Simulation summary

DFT (PBEsol) gives WP2 (space group C2/m) (-1% biaxial strain in the (100) plane) an a of 8.479 Å, a lattice constant b of 3.118 Å, a unit-cell parameter c of 7.378 Å, a ρ_calc of 9.550 g cm⁻³, an average distance from each atom to its closest neighbor of 2.372 Å and a shortest P nearest-neighbour distance of 2.187 Å. In experiments on WP2 (alpha, monoclinic OsGe2-type, C2/m), a = 8.49, b = 3.162, c = 7.456 Å (single crystal, single-crystal X-ray diffraction, on the paper's own axes). In experiments on unstrained WP2 (α, C2/m), the density is 9.3 g/cm³.

rVV10 predicts that GeSb2S4 (space group R3m) (at 6 GPa) has an a of 3.826 Å, a unit-cell parameter c of 35.94 Å, a ρ_calc of 4.858 g cm⁻³, an average distance from each atom to its closest neighbor of 2.643 Å, a shortest Ge nearest-neighbour distance of 2.509 Å and a maximum first-shell Ge–neighbour separation r_max of 2.509 Å.

DFT (PBEsol) predicts that alpha-gallium nitride has an a of 3.183 Å, a unit-cell parameter c of 5.185 Å, a ρ_calc of 6.114 g cm⁻³ and an average distance from each atom to its closest neighbor of 1.946 Å. Experiment gives it a = 3.189, c = 5.185 Å (300 K) and a density of 6.1 g/cm³ (wurtzite, 300 K).

PBE+U gives hexagonal RbCaV3O9 (space group P-6c2, hexagonal) an a of 7.495 Å and a unit-cell parameter c of 10.93 Å.

DFT (PBEsol) predicts that B2 CdAg has an a of 3.307 Å, a ρ_calc of 10.12 g cm⁻³ and an average distance from each atom to its closest neighbor of 2.864 Å. In experiments on CdAg (Pm-3m), a = 3.325 Å (B2 (CsCl type)).

DFT (PBEsol) predicts that Ga3As2Sb (space group P3m1) has an a of 4.114 Å, a unit-cell parameter c of 10.08 Å, a ρ_calc of 5.402 g cm⁻³ and an average distance from each atom to its closest neighbor of 2.480 Å.

DFT (PBE) gives monoclinic Al6Se7 (space group P2_1/m, monoclinic) an a of 8.881 Å, a lattice constant b of 3.824 Å, a unit-cell parameter c of 16.87 Å, a ρ_calc of 4.208 g cm⁻³, an average distance from each atom to its closest neighbor of 2.548 Å and a β angle of the conventional unit cell of 100.2 °.

DFT (PBEsol) gives orthorhombic MnPd2Ni (space group Pmm2, orthorhombic) an a of 2.727 Å, a lattice constant b of 3.605 Å, a unit-cell parameter c of 5.410 Å, a ρ_calc of 10.19 g cm⁻³, an average distance from each atom to its closest neighbor of 2.574 Å and a shortest Mn nearest-neighbour distance of 2.546 Å.

DFT (PBE) predicts that rhombohedral Na2BiSbO6 (space group R3, rhombohedral) (biaxially strained by +1% in the (0001) plane) has an a of 5.589 Å, a unit-cell parameter c of 16.16 Å, a ρ_calc of 5.388 g cm⁻³, an average distance from each atom to its closest neighbor of 2.118 Å, a shortest Bi nearest-neighbour distance of 2.143 Å and a maximum first-shell Bi–neighbour separation r_max of 2.178 Å.

DFT (PBE) gives Nb2Co3Ge (space group P63/mmc) an a of 4.905 Å and a unit-cell parameter c of 7.653 Å.

r2SCAN+D3(BJ) predicts that orthorhombic tantalum iridium telluride (TaIrTe4) (space group Pmn2_1, orthorhombic) (biaxially strained by -2% in the (001) plane) has an a of 3.707 Å, a lattice constant b of 12.30 Å, a unit-cell parameter c of 13.69 Å, a ρ_calc of 9.403 g cm⁻³, an average distance from each atom to its closest neighbor of 2.687 Å and a shortest Te nearest-neighbour distance of 2.641 Å. Experiment gives TaIrTe4 (Pmn21) a = 3.77, b = 12.421, c = 13.184 Å (single crystal, 113 K, single-crystal X-ray diffraction, on the paper's own axes).

DFT (PBEsol) gives rhombohedral PtCo3SnS2 (space group R-3m, rhombohedral) an a of 5.171 Å, a unit-cell parameter c of 13.08 Å, a ρ_calc of 9.120 g cm⁻³ and an average distance from each atom to its closest neighbor of 2.267 Å.